DFT results

[MACE-MPA-0 (machine-learned potential)] Ba2SeH2 (P-3m1): elastic stiffness c44 = 22.87 GPa, Poisson's ratio (Hill) = 0.246, longitudinal sound velocity vl (polycrystalline) = 3.842 km/s, transverse acoustic velocity vT in polycrystalline form = 2.229 km/s, Debye temperature derived from elastic moduli = 243.5 K
[DFT-HSE06] rhombohedral indium gallium antimonide InGa6Sb7 (R3m): calculated VBM–CBM gap = 0.5 eV
[DFT-r2SCAN] monoclinic Ti2MoAl3 intermetallic (P2/m): cell parameter a = 4.057 angstrom, b lattice parameter = 4.213 angstrom, unit cell dimension c = 5.837 angstrom, theoretical density = 4.838 g/cm3, average nearest-neighbour interatomic distance = 2.700 angstrom, average distance d_avg from Mo to the 12 nearest atoms = 2.795 angstrom
[BLYP+D3] stannite Cu2CdSnSe4, ε_[001] = +4.5%, uniaxial (remark: without LO-TO splitting): maximum zone-center phonon frequency (no LO-TO splitting) = 228 1/cm
[DFT-r2SCAN] AgMgCuSe2 (P2/c): E_f = -0.6 eV/atom
[PET-MAD-S 1.6 (machine-learned potential)] orthorhombic In3GaP2As2 (Amm2): mean atomic volume = 26 Å^3/atom
[r2SCAN+D3(BJ)] cubic tin selenide SnSe2 (Fd-3m): theoretical density = 5.769 g/cm3, average nearest-neighbour interatomic distance = 2.711 angstrom, cell parameter a = 10.84 angstrom, smallest separation between any tin atom and another atom = 2.711 angstrom; vs measured: SnSe2 (trigonal, P-3m1): density 6.01 g/cm³
[PET-OMAD-S (machine-learned potential)] orthorhombic In3P2As (Pmn21): E_f = -0.2 eV/atom
[DFT-PBEsol] Li2CaMgBrCl5 (P1): transverse acoustic velocity vT in polycrystalline form = 2.447 km/s, Debye temperature derived from elastic moduli = 291.1 K
[SevenNet-0+D3(BJ) (machine-learned potential)] Sb4SSeTe4 (Cm): Hill-averaged shear modulus GH = 9.83 GPa, VRH-averaged elastic modulus E = 27.27 GPa, Poisson's ratio (Hill) = 0.387
[HSE06+BSE] NS (P21/c), at 3 GPa (remark: doubtful: a label or description may not fit the structure that was computed): ground-state direct-exciton binding energy = 0.769 eV
[PET-OMat-S (machine-learned potential)] MgZnGe2P4 (I-4): mean atomic volume = 22 Å^3/atom
[DFT-PBEsol] trigonal magnesium lead selenide MgPb2Se3 (P-3m1), biaxially strained by +1.2% in the (0001) plane: cell parameter a = 4.207 angstrom, unit cell dimension c = 10.19 angstrom, theoretical density = 7.184 g/cm3, average nearest-neighbour interatomic distance = 2.920 angstrom, shortest Mg nearest-neighbour distance = 2.813 angstrom, maximum distance from Mg to its first-shell neighbors = 2.813 angstrom
[DFT-r2SCAN] orthorhombic Cu2HgZrSe2Te2 (Fmm2), biaxially strained by -1% in the (100) plane: cell parameter a = 8.544 angstrom, b lattice parameter = 8.512 angstrom, unit cell dimension c = 11.89 angstrom, theoretical density = 6.389 g/cm3, average nearest-neighbour interatomic distance = 2.522 angstrom, shortest Se nearest-neighbour distance = 2.428 angstrom
[vdW-DF3-opt2] trigonal Cd2Al2Se3Te2 (P-3m1), using the Mg2Al2Se3Te2 cell parameters: lowest zone-centre optic mode frequency (negative when imaginary) = 26.86 1/cm
[DFT-HSE06] Cs2NaAsBr5Cl (I4mm): theoretical density = 3.878 g/cm3, average nearest-neighbour interatomic distance = 2.879 angstrom, cell parameter a = 7.916 angstrom, unit cell dimension c = 10.91 angstrom, average distance d_avg from Br to the 2 nearest atoms = 2.806 angstrom, average distance d_avg from Cl to the 2 nearest atoms = 2.636 angstrom
[DFT-PBEsol] ZrFe4Au (F-43m), -1.5% biaxial strain in the (001) plane, other dimensions held (remark: without LO-TO splitting): maximum zone-center phonon frequency (no LO-TO splitting) = 339 1/cm
[r2SCAN+rVV10] MoNb2S6 (R-3): mean atomic volume = 19 Å^3/atom
[HISS] orthorhombic ZrSc intermetallic (Pmma), SL with (m, n) = (3, 3): N(E) within ~0.4 eV of EF = 0.816 states/eV per atom
[PET-OMat-S (machine-learned potential)] tetragonal NbIr2Cu intermetallic (I4/mmm): Hill-averaged shear modulus GH = 98.58 GPa, VRH-averaged elastic modulus E = 260.9 GPa, elastic stiffness c11 = 330.6 GPa, elastic stiffness c12 = 180.3 GPa, elastic stiffness c13 = 214.2 GPa, elastic stiffness c33 = 339.8 GPa
[MGGAC] rhombohedral cesium sodium cerium chloride CsNa2CeCl6 (R3): maximum atom-resolved spin moment = 1.043 μ_B
[DFT-PBEsol] triclinic Ti3CO8 (P1): theoretical density = 2.037 g/cm3, average nearest-neighbour interatomic distance = 1.628 angstrom, cell parameter a = 5.147 angstrom, b lattice parameter = 7.276 angstrom, unit cell dimension c = 7.299 angstrom, avg. NN distance at the Ti site (4 neighbors) = 1.809 angstrom
[PET-OMAD-S (machine-learned potential)] tetragonal SrCa2Au3 intermetallic (P4/mmm): bulk modulus B0 = 50 GPa
[DFT-r2SCAN] Ag2TaNb5O16 (P1) (remark: without LO-TO splitting): maximum zone-center phonon frequency (no LO-TO splitting) = 892 1/cm
[DFT (LDA)] TiO2(B) (C2/m), +1.5% uniaxial strain along [001]: mean atomic volume = 12 Å^3/atom; vs measured: unstrained TiO2 (P42/mnm): volume 10.38 Å³/atom (diffraction)
[DFT (LDA)] LaH2I (P-3m1), +1.8% shear strain between [11-20] and [0001]: lowest zone-centre optic mode frequency (negative when imaginary) = 33.33 1/cm
[rev-vdW-DF2] cubic cesium rubidium magnesium chloride CsRbMg2Cl6 (Fm-3m): E_mix (ref. RbMgCl3 and CsMgCl3, both Pm-3m) = 1.563 meV atom⁻¹
[DFT-PBEsol] SrAl2O4 (Pnma), at 2.5 GPa (remark: without LO-TO splitting): maximum zone-center phonon frequency (no LO-TO splitting) = 758 1/cm
[DFT-PBEsol] orthorhombic RaMg2TeS2 (Immm) (remark: without LO-TO splitting): maximum zone-center phonon frequency (no LO-TO splitting) = 306 1/cm
[PET-OMat-S (machine-learned potential)] monoclinic Ni2Ag5 intermetallic (C2/m): lowest zone-centre optic mode frequency (negative when imaginary) = 73.80 1/cm
[PBEsol on HSE06 bands+SOC] CsCl-type BaTe: μn (directional avg., T = 300 K) = 52.35 cm²/Vs, electron mobility at room temperature averaged over directions in the strained plane = 52.35 cm²/Vs, μn (300 K, normal to strain plane) = 52.35 cm²/Vs, isotropically averaged hole mobility (T = 300 K) = 55.66 cm²/Vs, mean mobility of holes parallel to the strained plane at room temperature = 55.66 cm²/Vs, hole mobility perpendicular to the strained plane at room temperature = 55.66 cm²/Vs
[TPSS] cubic potassium zirconium ruthenium oxide K2ZrRuO6 (Fm-3m) (remark: doubtful: a missing or small moment may come from starting with too little spin, or none): E_f = -1.9 eV/atom